Computed values

1. MoAl5 (R-3c), Nb substituting for Mo, 1 in 8: DFT (PBE) near-Fermi-level density of states (DOS, window half-width ≈ 0.4 eV) 0.237 states/eV per atom
2. rhombohedral Hf2Zr2N3 (R3m), V_N⁰ defect (site 3 of 3), 28-atom host supercell: r2SCAN meta-GGA (remark: doubtful) near-Fermi-level density of states (DOS, window half-width ≈ 0.4 eV) 0.435 states/eV per atom
3. rhombohedral HfSn3Se8 (R-3m): DFT (PBE) (remark: doubtful) near-Fermi-level density of states (DOS, window half-width ≈ 0.4 eV) 0.252 states/eV per atom
4. tetragonal Mg2SnCdSe4 (P4/mmm), Cl_Se defect (next to 4 Cd and 2 Mg), dopant: Cl, 25%: r2SCAN+D3(BJ) near-Fermi-level density of states (DOS, window half-width ≈ 0.4 eV) 0.229 states/eV per atom
5. trigonal Nb3MoCrN5 (P3m1): rev-vdW-DF2 near-Fermi-level density of states (DOS, window half-width ≈ 0.4 eV) 0.430 states/eV per atom
6. rhombohedral Zr3C2 (R3m), Si_C defect (site 1 of 2), dopant: Si, 12.5%: DFT-LDA (remark: doubtful: the average over energy may be far from the value at the Fermi level itself, and can even change the other way) near-Fermi-level density of states (DOS, window half-width ≈ 0.4 eV) 0.495 states/eV per atom
7. tetragonal KMnP (P4/nmm), -1.5% biaxial strain in the (001) plane: DFT (PBEsol) (remark: not the ground state) near-Fermi-level density of states (DOS, window half-width ≈ 0.4 eV) 0.696 states/eV per atom, spin polarization near the Fermi level -35.89 %, largest single-site spin moment (m_max) 1.652 μB [expt.: unstrained KMnP (P4/nmm): ordered moment = 3.96 μB (powder, for Mn, 12 K, neutron diffraction)]
8. rocksalt scandium monosulphide (Fm-3m), V_S⁰ defect, 32-atom host supercell: DFT (PBE) near-Fermi-level density of states (DOS, window half-width ≈ 0.4 eV) 0.561 states/eV per atom
9. trigonal ZrCo6Si4Ge2 (P3m1): DFT-LDA (remark: doubtful: the average over energy may be far from the value at the Fermi level itself, and can even change the other way) near-Fermi-level density of states (DOS, window half-width ≈ 0.4 eV) 0.626 states/eV per atom
10. rutile ruthenium oxide: DFT (PBE) (remark: doubtful: the average over energy may be far from the value at the Fermi level itself, and can even change the other way) near-Fermi-level density of states (DOS, window half-width ≈ 0.4 eV) 0.684 states/eV per atom
11. triclinic GaSiGe2 (P1), Ge_i⁰ defect, 32-atom host supercell: DFT-LDA near-Fermi-level density of states (DOS, window half-width ≈ 0.4 eV) 0.366 states/eV per atom
12. trigonal ordered Sn0.25Si0.25Ge0.5 (P3m1), V_Sn⁰ defect, 36-atom host supercell: DFT (PBEsol) near-Fermi-level density of states (DOS, window half-width ≈ 0.4 eV) 0.205 states/eV per atom
13. trigonal TiSnTe4 (P3m1), In_Sn defect, on 1 of 4 sublattice sites: rev-vdW-DF2 near-Fermi-level density of states (DOS, window half-width ≈ 0.4 eV) 0.587 states/eV per atom
14. trigonal CV2 (P-3m1), v_V⁰ defect, 27-atom host supercell: DFT (PBEsol) near-Fermi-level density of states (DOS, window half-width ≈ 0.4 eV) 0.677 states/eV per atom
15. tetragonal sodium iron arsenide (P4/nmm): LAK (remark: doubtful) near-Fermi-level density of states (DOS, window half-width ≈ 0.4 eV) 0.514 states/eV per atom
16. trigonal HfTiVN3 (P3m1): DFT (PBE) near-Fermi-level density of states (DOS, window half-width ≈ 0.4 eV) 0.526 states/eV per atom
17. L12 Pt3Zn (Pm-3m), neutral Pt vacancy, 32-atom cell: DFT (PBEsol) near-Fermi-level density of states (DOS, window half-width ≈ 0.4 eV) 0.780 states/eV per atom
18. cubic lanthanum hexaboride (Pm-3m), O_i⁰ defect, 28-atom host supercell: SCAN near-Fermi-level density of states (DOS, window half-width ≈ 0.4 eV) 0.134 states/eV per atom
19. Ta2NbC3 (P-3m1), neutral Ta vacancy, 24-atom cell: DFT (PBEsol) near-Fermi-level density of states (DOS, window half-width ≈ 0.4 eV) 0.290 states/eV per atom
20. TiCu6Al (Pmm2), neutral Cu vacancy (site 1 of 4), 32-atom cell: DFT (PBEsol) near-Fermi-level density of states (DOS, window half-width ≈ 0.4 eV) 0.475 states/eV per atom
21. trigonal ordered Hf0.5Ti0.5N (P3m1), Mo_Hf defect (site 2 of 3), on 1 of 12 sublattice sites: DFT (PBE) near-Fermi-level density of states (DOS, window half-width ≈ 0.4 eV) 0.367 states/eV per atom
22. RhCd2 (P4/mmm), Pd substituting for Rh, under -0.8% of biaxial strain in the (001) plane, 12.5% Pd: DFT (PBEsol) near-Fermi-level density of states (DOS, window half-width ≈ 0.4 eV) 0.351 states/eV per atom
23. Nb4S5Se3 (P3m1), Cl substituting for S (site 4 of 5), 20% Cl: PBE+D3(BJ) (remark: doubtful: the average over energy may be far from the value at the Fermi level itself, and can even change the other way) near-Fermi-level density of states (DOS, window half-width ≈ 0.4 eV) 0.543 states/eV per atom
24. monoclinic ordered W0.75Mo0.25Si2 (P2/m), V_Si⁰ defect (site 1 of 4), 24-atom host supercell: r2SCAN meta-GGA near-Fermi-level density of states (DOS, window half-width ≈ 0.4 eV) 0.349 states/eV per atom
25. Co3Ag (Pm-3m): DFT (PBEsol) near-Fermi-level density of states (DOS, window half-width ≈ 0.4 eV) 1.153 states/eV per atom, spin polarization near the Fermi level -75.66 %, highest phonon frequency at q = 0 for the cell used in the calculation 261.2 cm^-1, largest single-site spin moment (m_max) 1.744 μB, G_VRH 86.92 GPa, Young's modulus E in the Hill approximation 226.1 GPa
26. rhombohedral MgBe4Au3 (R3), Mg_Au⁰ defect, 32-atom host supercell: DFT (PBE) near-Fermi-level density of states (DOS, window half-width ≈ 0.4 eV) 0.229 states/eV per atom
27. hexagonal Na6GeSe (P-6m2), V_Na⁰ defect (11-fold site), 24-atom host supercell: DFT (PBE) near-Fermi-level density of states (DOS, window half-width ≈ 0.4 eV) 0.246 states/eV per atom
28. C15 HfW2: DFT (PBEsol) near-Fermi-level density of states (DOS, window half-width ≈ 0.4 eV) 0.446 states/eV per atom
29. trigonal TaWS4 (P-3m1), V_W⁰ defect, 36-atom host supercell: vdW-DF-cx near-Fermi-level density of states (DOS, window half-width ≈ 0.4 eV) 0.374 states/eV per atom
30. monoclinic Ru5Rh2 (C2/m), Au_Rh defect, on 1 of 10 sublattice sites: r2SCAN meta-GGA near-Fermi-level density of states (DOS, window half-width ≈ 0.4 eV) 1.025 states/eV per atom
31. cubic MoSi (P2_13): DFT (PBEsol) (remark: doubtful: the average over energy may be far from the value at the Fermi level itself, and can even change the other way) near-Fermi-level density of states (DOS, window half-width ≈ 0.4 eV) 0.651 states/eV per atom
32. orthorhombic ordered Zr0.5Ti0.5Si2 (F222), As_Si defect (next to 9 Si, 2 Ti and 3 Zr), dopant: As, 25%: DFT (PBE) near-Fermi-level density of states (DOS, window half-width ≈ 0.4 eV) 0.331 states/eV per atom